DFT results

compound	space group	case	expt.	method	remark	result
Li4RuH6	R-3c	neutral missing Ru atom, 44-atom supercell, referenced to the pure elements	-	HSE06	doubtful: it includes the strain energy of another functional's geometry	defect formation energy 8.06 eV
TaVCuPtPd12	Immm	-	-	r2SCAN+SOC	doubtful: it includes the strain energy of another functional's geometry	energy of formation -0.25 eV/atom
CrRu3Al2	Cmmm	-	-	PBEsol	-	net moment 0.13 μB/atom
ThAsS	P4/nmm	neutral missing S atom, 24-atom supercell	-	SG4	-	density of states within about 0.4 eV of the Fermi level 0.462 states/eV per atom
(001)-oriented MoCo8 surface	I4/mmm	film thickness 7.0 Å	-	PBEsol	doubtful	mean distance to the nearest neighbour 2.379 Å; distance between the film's outermost nuclei 5.197 Å; shortest distance between two atoms 2.369 Å
Ti3Pt2NiSi3	Imm2	neutral antisite Ti on the Pt sublattice, 36-atom supercell	-	vdW-DF-C09	-	net spin moment of the cell 3.962 μB; largest spin moment on one atom 1.269 μB
BeV2O6	C2	N-for-O substitution (site 3 of 3), dopant: N, 8.33%	-	BEEF-vdW	-	net spin moment of the cell 1 μB; largest spin moment on one atom 0.536 μB
Al2PSb	Pmc21	-	-	r2SCAN	-	computed band gap 1.17 eV
(001)-oriented Hf2TiN2 surface	C2/m	film thickness 11.3 Å	-	r2SCAN	-	mean distance to the nearest neighbour 2.059 Å; distance between the film's outermost nuclei 9.967 Å; shortest distance between two atoms 1.888 Å
SrLa3Zn2	P4/mmm	Cu substituting for Zn, 1 in 8	-	r2SCAN	doubtful: the cells may be in different spin or electronic states, so their differences needn't come from the stated change	density of states within about 0.4 eV of the Fermi level 0.963 states/eV per atom
Pd7Ag6	R-3m	-	-	PET-MAD-S 1.6 (machine-learned potential)	-	volume 16.9 Å³/atom
Nb4MnRuIr6	C2/m	-	-	HISS	-	computed band gap 0.00 eV
(010)-oriented Sc2NiAs surface	Amm2	film thickness 5.5 Å	-	HSE06	doubtful: it includes the strain energy of another functional's geometry	surface energy 1.70 J/m2
scheelite-type scandium orthovanadate	-	Ta-for-vanadium substitution, 1 of 8 replaced	undoped ScVO4 (I41/amd): optical gap 3.49 eV (77 K, lowest band of the luminescence excitation spectrum)	r2SCAN	-	computed widest gap near the Fermi level 2.768 eV; computed gap between filled and empty levels 2.768 eV
(11-20)-oriented ZnBi2O6 surface	P-31m	film thickness 10.9 Å	-	HSE06	-	electron affinity 6.87 eV
Zr2WMoS8	Pmm2	neutral missing S atom (next to 2 Mo and 1 Zr), 24-atom supercell	-	rVV10	-	density of states within about 0.4 eV of the Fermi level 0.547 states/eV per atom
PtCu3	Pm-3m	-	-	PBEsol	-	mean Fermi velocity 5.481 10⁵ m/s
(010)-oriented GaAl2Sb3 surface	Cc	film thickness 13.0 Å	-	r2SCAN+D4	-	ionization energy 4.96 eV
Fe3Si (triiron silicide)	Fm-3m	Os-for-Fe substitution (next to 4 Fe and 4 Si), 1 of 24 replaced	-	PBEsol	-	lattice constant a 5.556 Å; mean distance from the doped site to its 8 nearest neighbours 2.471 Å; change in volume per atom 1.487 %
La3Y2Se6	C2/m	Te-for-Se substitution (next to 3 Y), 1 of 18 replaced	-	r2SCAN+SOC	doubtful: it includes the strain energy of another functional's geometry	substitution energy 0.85 eV
(11-20)-oriented NaBC surface	P63/mmc	film thickness 8.4 Å	-	HISS	-	computed band gap 2.18 eV
MgZn5S5Se	R3m	neutral S vacancy (site 4 of 5), 36-atom cell	-	HSE06	-	computed widest gap near the Fermi level 2.565 eV; computed gap between filled and empty levels 2.565 eV
MgAu2O4	C2/c	neutral missing Mg atom, 28-atom supercell	-	PBEsol	doubtful: it relaxed to a cell whose proportions differ from the given one's by over 8%	net spin moment of the cell 1.965 μB; largest spin moment on one atom 0.293 μB
Fe3RhCo2	P4/mmm	(110) surface, 4.0 Å film	-	PBEsol+SOC	-	work function 4.91 eV
MgYAu2	P63/mmc	Ag-for-Mg substitution, 1 of 8 replaced	-	PBEsol	-	density of states within about 0.4 eV of the Fermi level 0.527 states/eV per atom
CdZn2S3	R3m	Ga-for-Zn substitution (site 1 of 2), 1 of 8 replaced	-	r2SCAN+D3(BJ)	doubtful: the moment doesn't fit the electron count, so bands are partly filled on this k-mesh	net spin moment of the cell 0.630 μB; largest spin moment on one atom 0.158 μB
Pd6Ge2Sb	P-62m	(10-10) surface, 6.2 Å film	-	PET-OMat-S (machine-learned potential)	-	surface energy 1.19 J/m2
Mg3VRh4	R-3m	-	-	HSE06	-	computed band gap 0.00 eV
Au2Cu8Si	C2/m	-	-	PBEsol	-	density of states within about 0.4 eV of the Fermi level 0.310 states/eV per atom; shear modulus (Hill average) 39.53 GPa; Young's modulus (Hill average) 110.0 GPa; Poisson's ratio (Hill average) 0.392; longitudinal speed of sound in a polycrystal 4.450 km/s; transverse speed of sound in a polycrystal 1.877 km/s
ZrCoSi	P21/m	-	-	HSE06	-	computed band gap 0.00 eV
(110)-oriented ordered Hf0.6Zr0.4C surface	I4/mmm	film thickness 9.3 Å	-	HSE06	-	work function 4.08 eV
(110)-oriented PtPd4 surface	I4/m	film thickness 8.7 Å	-	r2SCAN	-	surface energy 1.83 J/m2